DFT results

Task: estimate the SevenNet-0 (machine-learned potential) result for Ba3Sr3As2PBr3 (space group No. 8) (+1.2% isotropic strain within the (010) plane).
Answer: volume 36.0 Å³ per atom

Task: estimate the TPSS result for intermetallic ScMn5 (space group No. 216) (remark: not the ground state).
Answer: total magnetic moment per atom 2.88 μB per atom

Task: estimate the DFT-PBEsol result for ordered TaGe0.5Si1.5 (space group No. 38).
Answer: N(E) within ~0.2 eV of E_F 0.279 states/eV per atom, Voigt–Reuss–Hill shear modulus 143.9 GPa, isotropic Young's modulus in the Voigt–Reuss–Hill (VRH) scheme 342.9 GPa, Drude plasma energy ħω_p averaged over directions 5.608 eV, directionally averaged resistivity–mean free path product 13.04 10⁻¹⁶ Ω m² and ν (Hill average) 0.191

Task: estimate the MACE-MPA-0 (machine-learned potential) result for LaCu2Ga (space group R-3m).
Answer: lowest zone-centre optic mode frequency (negative when imaginary) 41.14 cm⁻¹

Task: estimate the LAK result for scandium zirconium carbide (ScZr3C) (space group No. 221).
Answer: N(E) within ~0.2 eV of E_F 1.085 states/eV per atom

Q: What does DFT-PBEsol give for indium tin sulfide (In4SnS3) (space group No. 139) (lattice fixed to that of In4GeS3) (remark: without LO-TO splitting)?
A: The ω_max(Γ) is 224 cm⁻¹.

Task: estimate the DFT (r2SCAN) result for C15 TiCo2 (space group No. 227).
Answer: volume 11.9 Å³ per atom
In the lab, it shows a volume of 12.55 Å³/atom (diffraction).

Task: estimate the hybrid DFT (HSE06) result for lanthanum iridium gallium nitride (LaIrGaN) (space group No. 129).
Answer: lowest zone-centre optic mode frequency (negative when imaginary) 47.34 cm⁻¹

Q: What does rev-vdW-DF2 give for intermetallic SrHgSn (space group No. 186) (under uniaxial strain of -1% in the [0001] direction)?
A: The volume is 29.8 Å³ per atom.

Task: estimate the DFT (r2SCAN) result for lutetium titanium tantalum oxide (LuTi2TaO8) (space group No. 119).
Answer: crystal density 6.586 g/cm³, mean nearest-neighbor separation 1.854 Å, a 6.804 Å, c-axis lattice parameter 6.315 Å and mean Lu-site bond distance (CN = 8) 2.324 Å

Task: estimate the DFT (r2SCAN) result for Ca3CdO4 (space group Cmmm).
Answer: volume 13.5 Å³ per atom

Task: estimate the EAM (force field) result for intermetallic Ti2TaW3 (space group No. 156).
Answer: lowest zone-centre optic mode frequency (negative when imaginary) 111.0 cm⁻¹